Calculated properties

With WC, we obtain for Ga$_{5}$P$_{3}$AsSb (R3m) a calculated band gap E$_{g}$ of 0.00 eV.

Calculations on K2Li4LaAcAs4 (No. 12) with GGA-PBEsol yield a calculated band gap E$_{g}$ of 0.99 eV.

Calculations on ZnWO4 (P2/c) with GGA-PBEsol yield a calculated band gap E$_{g}$ of 2.85 eV.

Calculations on Ba$_{2}$CdTeO$_{6}$ (R$\bar{3}$) with HSE yield a calculated band gap E$_{g}$ of 2.92 eV. In the lab, Ba2CdTeO6 (I4/m) shows a band gap of 3.3 eV (powder, diffuse reflectance).

Calculations on In$_{2}$Ga$_{2}$SSe$_{3}$ (Cm) with DD-RSH-CAM yield a calculated band gap E$_{g}$ of 1.88 eV.

Calculations on Lu$_{3}$Zn$_{2}$Ga (P4/mmm) with optB88-vdW yield a calculated band gap E$_{g}$ of 0.00 eV.

Calculations on CaMgK$_{2}$I$_{6}$ (Pm) with HISS yield a calculated band gap E$_{g}$ of 4.30 eV.

With TPSSh, we obtain for Sb2Te3 (C2/m) a calculated band gap E$_{g}$ of 0.48 eV. As measured, Sb2Te3 (phase not stated) has a band gap of 0.3 eV (thermal gap, slowly crystallized samples; zero gap also reported).

With PBEsol+SOC, we obtain for AgAlSiS$_{4}$ (I$\bar{4}$) (ε$_{biax}$ = +0.5% in the (001) plane) a calculated band gap E$_{g}$ of 2.61 eV.

With MN15-L, we obtain for GaSe (C2/m) a calculated band gap E$_{g}$ of 1.37 eV. Measurements on GaSe (hexagonal) find a band gap of 2.03 eV (298 K).

Calculations on Zn$_{2}$Ga$_{2}$O$_{5}$ (R3m) (ε$_{biax}$ = -1.5% in the (10$\bar{1}$0) plane) with DD-r²SCANH+SOC yield a calculated band gap E$_{g}$ of 4.11 eV.

Calculations on YRhSe (F$\bar{4}$3m) (with the lattice vectors of YRhTe) with HSE yield a calculated band gap E$_{g}$ of 0.00 eV.